Computed values

At the hybrid DFT (HSE06) level, NbPdSi [Pnma] shows a volume per atom of 14.9 A^3/atom. At the DFT (r2SCAN) level, TiRuCN [R3m] shows a volume per atom of 10.1 A^3/atom. According to DFT-LDA, In$_{5}$C$_{3}$N [P6$_{3}$mc] has a volume per atom of 15.9 A^3/atom. At the r2SCAN-L level, TeSe [Fm-3m] shows a volume per atom of 27.5 A^3/atom. Experiment gives C6H4S4 (P-1) a volume of 14.46 Å³/atom (100 K, diffraction). At the r2SCAN+D3(BJ) level, C6H4S4 [P-1] shows a volume per atom of 14.2 A^3/atom. According to DFT (r2SCAN), Sr$_{2}$AlTaO$_{6}$ (strontium aluminum tantalum oxide) [P4/mmm] (starting from P4/mmm structure 1) has a volume per atom of 12.0 A^3/atom. According to BEEF-vdW, intermetallic BaCaMg$_{4}$Bi$_{4}$ [Cmmm] has a volume per atom of 32.3 A^3/atom. As measured, unstrained Co2Nb (Fd-3m) has a volume of 12.95 Å³/atom (diffraction). At the PET-OMat-S (machine-learned potential) level, cubic Laves phase Co$_{2}$Nb (ε_[001] = -1.5%, uniaxial) shows a volume per atom of 12.6 A^3/atom. At the SOGGA11 level, intermetallic Sr$_{2}$Pt$_{6}$Sn [C2/m] shows a volume per atom of 20.2 A^3/atom. According to DFT (r2SCAN), Li$_{4}$Cl$_{2}$IBr [I-4] has a volume per atom of 24.1 A^3/atom. As measured, VPt3 (Pm-3m) at ambient pressure has a volume of 14.59 Å³/atom (diffraction). According to MEAM (force field), VPt3 [Pm-3m] (at 1.5 GPa) has a volume per atom of 14.4 A^3/atom. At the r2SCAN+D3(BJ) level, Hf2S3Se [Pm] shows a volume per atom of 23.0 A^3/atom.